{"formula": "MgCd2S3", "sg": "P63mc, No. 186", "case": "P = 1.5 GPa", "xc": "TPSS", "computed direct band gap [eV]": 1.891}
{"formula": "ScGaN2", "sg": "P3m1, No. 156", "xc": "B3LYP", "computed direct band gap [eV]": 4.076}
{"formula": "monoclinic dirubidium molybdate", "xc": "PBE", "computed direct band gap [eV]": 4.491}
{"formula": "MgSiN2 (magnesium silicon nitride)", "sg": "R3m, No. 160", "case": "biaxially strained by +1.5% in the (0001) plane", "xc": "AM05", "computed direct band gap [eV]": 1.316, "experiment": "MgSiN2 (Pna21): smallest direct gap 6.35 eV (film, optical transmittance)"}
{"formula": "SnPtSe4", "sg": "P21/m, No. 11", "xc": "HSE06", "remark": "doubtful: the step to a band edge, which was taken from another method's bands, may not hold here", "computed direct band gap [eV]": 0.356}
{"formula": "In8Te4Se3S", "case": "two-dimensional (2D) nanosheet, +3% in-plane biaxial strain", "xc": "PBE0@PBE", "computed direct band gap [eV]": 2.370}
{"formula": "Al3AsSb2", "sg": "P3m1", "case": "-2% biaxial strain in the (10-10) plane", "xc": "PBEsol", "computed direct band gap [eV]": 0.298}
{"formula": "BaSrHfTiO6", "sg": "Pmmm", "xc": "PBEsol+U", "computed direct band gap [eV]": 2.773}
{"formula": "Cd3ZnSSe3", "sg": "R3m, No. 160", "xc": "PBEsol0", "computed direct band gap [eV]": 2.163}
{"formula": "YScGaN3", "sg": "P3m1, No. 156", "xc": "PW91", "computed direct band gap [eV]": 1.831}
{"formula": "Cd4SeTe3", "sg": "Pmm2, No. 25", "xc": "HSE06@PBE", "computed direct band gap [eV]": 1.177}
{"formula": "AlBNP", "sg": "P-6m2", "xc": "PBE0", "computed direct band gap [eV]": 1.913}
{"formula": "Bi2O2S", "sg": "I4/mmm", "xc": "HSE06@PBE", "computed direct band gap [eV]": 2.311}
{"formula": "VReS4", "case": "two-dimensional (2D) nanosheet, in the MoReS4 lattice", "xc": "PBEsol", "computed direct band gap [eV]": 1.200}
{"formula": "LaYAl2O6", "sg": "R32, No. 155", "case": "biaxially strained by -1% in the (0001) plane", "xc": "PBEsol", "computed direct band gap [eV]": 4.596}
{"formula": "Cd5Se2Te3", "sg": "I-4m2, No. 119", "xc": "HSE06", "computed direct band gap [eV]": 1.433}